Computed values

At the HSE06+D3 level, C4H12Br4FeN [F-43m] shows a cell volume per atom of 15 Å³/atom.

At the HSEsol level, Al$_2$MnCr [P4/mmm] (remark: doubtful; without LO-TO splitting) shows a top zone-centre optical mode of 297 1/cm.

At the r²SCAN+D3(BJ) level, CH$_8$N$_4$O$_4$S [P-1] (at 1 GPa) shows a cell volume per atom of 8 Å³/atom.

According to DFT (PBEsol), Ag2CdGeS4 [Pmn21] has a cell volume per atom of 22 Å³/atom.

At the PET-MAD-S 1.6 (machine-learned potential) level, SnAg$_2$BeSe$_4$ [I-42m] (-1% biaxial strain in the (001) plane) shows a cell volume per atom of 24 Å³/atom.

At the DFT (r2SCAN) level, Sc$_2$TeS [P4/mmm] (on the lattice of Sc2TeSe) shows an elastic modulus C$_{13}$ of 19.21 GPa, an elastic modulus C$_{33}$ of 154.3 GPa, an elastic modulus C$_{44}$ of 20.18 GPa, a Hill-averaged Poisson ratio of 0.272, a longitudinal acoustic velocity (polycrystalline average) of 4.944 km s⁻¹ and a transverse elastic wave velocity in the polycrystal of 2.765 km s⁻¹.

At the DFT (r2SCAN) level, Ni$_6$CoZr [P4/mmm] shows a heat of formation of -0.1 eV atom⁻¹.

According to DFT (PBEsol), CdZnCu$_2$Pt$_4$Sc$_8$ [P2/m] (-2.4% biaxial strain in the (001) plane) has a cell volume per atom of 17 Å³/atom.

According to PET-OMat-S (machine-learned potential), AgRb$_2$Br$_7$ [I4/mmm] has a cell volume per atom of 38 Å³/atom.

According to PET-OMAD-S+D3(BJ) (machine-learned potential), magnesium sulfide (MgS) [P4$_2$/mnm] has a heat of formation of -1.5 eV atom⁻¹. Experiment gives MgS (Fm-3m) a formation enthalpy of -345 kJ/mol (298 K, thermochemical tables).

According to LAK, RuPd3 [Pm-3m] has a heat of formation of 0.2 eV atom⁻¹.

According to HSE06+D3, C$_2$H$_6$Zn [P2$_1$/c] (at 2 GPa) has a lattice parameter along the a axis of 3.724 angstrom, a c-axis lattice parameter of 7.067 angstrom, a crystal density of 2.082 g/cc, an average distance from each atom to its closest neighbor of 1.185 angstrom, a distance from carbon to the closest atom in its first coordination shell of 1.090 angstrom and a largest C–ligand distance in the first coordination shell of 1.092 angstrom. Measurements on C2H6Zn (P21/c) find a = 7.457 Å (single crystal, 150 K, single-crystal X-ray diffraction, on the paper's own axes).

At the hybrid DFT (HSE06) level, InAuPd$_2$ [P4/mmm] shows a bulk modulus of 147 GPa.

At the DFT (r2SCAN) level, Mo$_8$W$_2$Nb [C2/m] (-2.4% biaxial strain in the (010) plane, other dimensions held) shows an average distance from each atom to its closest neighbor of 2.684 angstrom, a distance from niobium to the closest atom in its first coordination shell of 2.711 angstrom and a largest Nb–ligand distance in the first coordination shell of 2.721 angstrom.

According to DFT (PBEsol), Ru$_4$SiGe [Pmn2$_1$] has a heat of formation of -0.3 eV atom⁻¹.

At the DFT (PBEsol) level, Hf2ZrGeO8 [Pm] shows a crystal density of 4.681 g/cc, an average distance from each atom to its closest neighbor of 1.903 angstrom, a lattice parameter along the a axis of 6.300 angstrom, a cell length b of 3.919 angstrom, a c-axis lattice parameter of 9.322 angstrom and an angle β between the conventional lattice vectors a and c of 90.02 °.

At the DFT (r2SCAN) level, NiMnFe$_2$ [Fm-3m] shows a net magnetic moment μ of 2.5 μB/atom.

At the DFT (r2SCAN) level, ZnNaCsS$_2$ [C2/c] shows a cell volume per atom of 26 Å³/atom.

According to hybrid DFT (HSE06), Ni$_2$Cu$_2$TeO$_6$ [C2/m] has a max. atomic spin moment m$_s$ of 1.718 μB.

According to LC-ωPBE, IrAlF6 [R-3] has a calculated minimum direct band gap of 10.66 eV.

At the MACE-MPA-0 (machine-learned potential) level, zirconium titanate (ZrTiO$_4$) [C2/m] shows a heat of formation of -3.3 eV atom⁻¹. In experiments on ZrTiO4 (orthorhombic alpha-PbO2 type, disordered, Pbcn), the formation enthalpy is -2015 kJ/mol (powder, 298 K, oxide-melt solution calorimetry with tabulated oxide enthalpies).

At the hybrid DFT (HSE06) level, SnAg$_2$SrS$_3$Se [P1] shows a lowest photon energy hν with α ≥ 10 μm⁻¹ of 2.851 eV, an optical reflectivity at a wavelength of 589 nm of 21.89 %, a real part of the complex refractive index at 589 nm of 2.758, an imaginary refractive index (589 nm) of 0.021, a real part of the complex refractive index at 193 nm of 2.326 and an imaginary refractive index (193 nm) of 1.699.

According to hybrid DFT (HSE06), Ir$_3$Fe [I4/mmm] has a cell volume per atom of 14 Å³/atom.

According to DFT (PBEsol), CoHf$_3$O [Cmcm] has a softest optical mode frequency at q = 0 (negative if unstable) of 80.35 1/cm.

According to GLLB-SC, urea (CH4N2O) [P-421m] (at 2 GPa) has a calculated bandgap energy of 8.6 eV. As measured, CH4N2O (P-421m) at ambient pressure has an optical gap of 6.18 eV (optical data).

At the DFT (r2SCAN) level, CsCl3 [R-3m] shows a softest optical mode frequency at q = 0 (negative if unstable) of 34.50 1/cm.

At the r²SCAN+SOC level, vanadium digermanide (VGe$_2$) [I4/mmm] shows a density of states N(E) averaged over approximately E$_F$ ± 0.2 eV of 0.409 states/eV per atom and a mean carrier speed at the Fermi energy of 5.144 10⁵ m/s.

According to DFT (PBEsol), CrFe2S4 [P-1] (remark: doubtful) has a cell volume per atom of 13 Å³/atom.

According to hybrid DFT (HSE06), In$_2$AgCu$_2$Pd$_3$ [R3m] has a cell volume per atom of 16 Å³/atom.

According to DFT (PBEsol), NbZnLaBaO$_6$ [P1] (remark: doubtful) has an electron effective mass of 1.63 m_0.

At the HSE06@PBE level, a two-dimensional crystal of GaIn$_3$Te$_4$ shows a calculated bandgap energy of 1.9 eV.

At the DFT (r2SCAN) level, hexagonal perovskite barium nickelate shows an electron effective mass of 1.48 m_0.